B₂CCo₂La (I4/mmm, No. 139) (no spin) was studied in r2SCAN meta-GGA, where its D_calc equals 7.01 g cm⁻³, its E_coh per atom equals 5.84 eV per atom and its N(E_F) equals 0.71 per eV per atom.
Within HSE06 hybrid DFT, PbCl2-type F₂Sr is found to have a calculated E_g of 9.3 eV.
Within DFT (PBE), MnSSb (P2₁/c, No. 14) (no spin) is found to have a bulk modulus K of 113 GPa.
Within DFT (PBE), CuF₆Mn (P1̄, No. 2) is found to have a saturation magnetic polarisation J_s of 0.23 T.
BiI₂SeTl (P2₁/m, No. 11) was studied in rev-vdW-DF2, where its ΔE_f equals -0.5 eV per atom.
In the lab, F6Li2Si (P321) shows a formation enthalpy of -2880 kJ/mol (298.15 K). Within HSE06 hybrid DFT, F₆Li₂Si (P4₂/m, No. 84) is found to have a ΔE_f of -3.2 eV per atom.
Within r2SCAN meta-GGA, Rb2SrOs2O7 (I4/mmm) is found to have a magnetization M of 0.0 μB per atom.
AlKO₆Pt₂ (C2/m, No. 12) was studied in r²SCAN+rVV10, where its shear elastic modulus equals 38 GPa and its E-modulus equals 96 GPa.
In experiments on FeLiO2 (alloy, Fm-3m), the formation enthalpy is -1.945 eV/atom (solution calorimetry). FeLiO₂ (P4/mmm, No. 123) was studied in r²SCAN+U, where its ΔE_f equals -1.9 eV per atom.
AsCoH₂Pa (P6̄m2, No. 187) was studied in the learned potential PET-OMATPES, at its own relaxed structure and not DFT's, where its volume after relaxation with a machine-learning potential only equals 11.63 Å³/atom, its formation energy after relaxation with a machine-learned potential only equals -0.529 eV per atom and its energy above hull after MLIP-only relaxation equals 45 meV atom⁻¹.
Cl₃Gd₂O₃Y (Pmmn, No. 59) was studied in DFT (PBE), where its magnetization M equals 0.0 μB per atom.
Within HSEsol, GaHTe₂ (Cc, No. 9) is found to have an atomic volume of 26 Å³/atom.
Ag₃O₁₃Sb₄ (R3m, No. 160) was studied in r2SCAN meta-GGA, where its D_calc equals 6.20 g cm⁻³, its energy above the lowest-energy combination of other phases equals 109 meV atom⁻¹ and its E_coh per atom equals 3.80 eV per atom.
Within r²SCAN+rVV10, Ag₂PrTe₃Tl (R3m, No. 160) is found to have an atomic volume of 31 Å³/atom.
Within r²SCAN+rVV10, MnVO(PO4) (C2/c) is found to have a transport spin polarization for the optimal current direction of 0.0 %, a maximal altermagnetic spin-splitting energy of 0.00 eV, a mean altermagnetic band splitting of 0.000 eV and an altermagnetic (AM) stabilisation energy ΔE = min(E_non-AM) − min(E_AM) of -34.5 meV per magnetic atom.
Au₂HgIn₃Y₃ (P6̄2m, No. 189) was studied in r2SCAN meta-GGA, where its magnetization M equals 0.0 μB per atom.